| crystal | space group | case | theory | result | measured |
|---|---|---|---|---|---|
| rubidium cerium sulfide Rb2Ce2S5 | Cmce | - | HSE | calculated least direct gap 1.46 eV | - |
| O3-NaTiO2 | - | - | Meep, on r²SCAN | wire-grid extinction ratio at 248 nm 6.2 dB; wire-grid transmittance at 248 nm 80 % | - |
| Al2 As1 P1 | P-4m2 | - | r²SCAN | shear modulus 48 GPa; Young's modulus 121 GPa | - |
| Nb2Pd | I4/mmm | - | HSE06, intrinsic part, bands filled at 300 K | spin Hall conductivity in HSE06 -257 ħ/e S/cm; spin Hall conductivity in HSE06 with the spin along its own flow 206 ħ/e S/cm | - |
| lanthanum bismuth oxide La3Bi3O11 | Pn-3 | - | r²SCAN | volume 15.0 Å³/atom | - |
| thallium zinc gallium oxide TlZnGaO4 | R3m | temperature: 300, grain: 20, mass of: O, mass: 32.0 | Boltzmann equation in the hybrid HSE06, with O's mass set to 32 | mean lattice thermal conductivity in grains of 20 nm at 300 K by the Boltzmann equation in HSE06, with one element's mass changed 3.47 W/(m K) | - |
| F2 Ge1 H4 N2 | C2/m | element: N, hole: whole | r²SCAN, with a whole hole | first inflection of the N K edge with a whole hole 401.4 eV; first peak of the N K edge with a whole hole 401.9 eV; cross-section at the first peak of the N K edge with a whole hole 1.721 Mb; tallest peak of the N K edge with a whole hole 404.1 eV | - |
| Pd5Se4 | I4/m | - | r²SCAN | density 8.39 g/cm³; energy above competing phases 100 meV/atom; cohesive energy 3.66 eV/atom; states at Fermi level 0.54 per eV per atom | - |
| sodium niobium oxide Na3Nb12O31 | Pm | - | r²SCAN | net moment 0.00 μB/atom | - |
| zinc beryllium telluride Zn3BeTe4 | P-43m | - | Boltzmann equation in r²SCAN | ratio of the best direction's lattice thermal conductivity to the worst's at 300 K by the Boltzmann equation in r2SCAN 1.00; lattice thermal conductivity in its worst direction at 300 K by the Boltzmann equation in r2SCAN 15.30 W/(m K); mean width of the phonons, as a share of their frequency, in r2SCAN at 300 K 0.7 %; mean lattice thermal conductivity at 300 K by the Boltzmann equation in r2SCAN 15.30 W/(m K) | - |
| RbAgZrS3 | Cmcm | - | HSE | calculated band gap 1.63 eV | - |
| LaCuIn intermetallic | P-62m | - | r²SCAN+rVV10 | net moment 0.00 μB/atom | - |
| Bi2 Se1 Te2 | R-3m | - | strained cells' levels (r²SCAN, without spin-orbit coupling) | holes' deformation potential 5.7 eV | - |
| Pr3Pt8Ga3 | Immm | - | isotropic Eliashberg theory in r²SCAN | superconducting temperature by isotropic Eliashberg theory in r2SCAN 2.8 K | - |
| SrGa2As2 | P21/c | - | HSE06, on the structure from r²SCAN+rVV10 | electronic permittivity in HSE06 11.11 | - |
| scandium iron silicide Sc2FeSi2 | C2/m | - | r²SCAN | net moment 0.00 μB/atom | - |
| LiHf3Se6 | P-31m | - | r²SCAN+rVV10 | density 7.27 g/cm³; energy above competing phases -1 meV/atom; cohesive energy 5.33 eV/atom; states at Fermi level 0.30 per eV per atom | - |
| strontium silver phosphide SrAgP | P6_3/mmc | - | r²SCAN | volume 23.3 Å³/atom | volume = 23.09 Å³/atom (diffraction) |
| barium lanthanum telluride BaLa3Te4 | R-3m | - | r²SCAN+rVV10 | density 6.20 g/cm³; energy above competing phases 13 meV/atom; cohesive energy 5.01 eV/atom; states at Fermi level 0.58 per eV per atom | - |
| 2H-silver cobaltite | P6_3/mmc | - | r²SCAN, quasi-harmonic to first order | mean linear thermal expansion at 300 K by r2SCAN 6.5 10⁻⁶/K; mean linear thermal expansion from 300 to 1000 K by r2SCAN 8.0 10⁻⁶/K; mean Grüneisen parameter at 300 K by r2SCAN 1.25; thermal pressure coefficient at 300 K by r2SCAN 3.52 MPa/K; thermal expansion along a at 300 K by r2SCAN 7.2 10⁻⁶/K; thermal expansion along b at 300 K by r2SCAN 7.2 10⁻⁶/K | - |
| Ag2 Cd1 S4 Si1 | I-42m | - | derived from AMSET without the carriers' screening of phonons (r²SCAN's bands fitted to HSE06's, with spin-orbit coupling), and from the phonons' Boltzmann equation (r²SCAN) | peak figure of merit with holes at 300 K for the calculated lattice 0.208 | - |
| BaCaSn | Pnma | - | strained cells' levels (r²SCAN, without spin-orbit coupling) | electrons' deformation potential 2.8 eV | - |
| HfNb2C2 | Immm | (103) surface | r²SCAN | work function 3.85 eV | - |
| Mg8In intermetallic | I4/mmm | - | r²SCAN with the coupling to phonons | Sommerfeld coefficient γ in r2SCAN, with any correction for spin-orbit coupling 10.12 mJ/(mol K²) | - |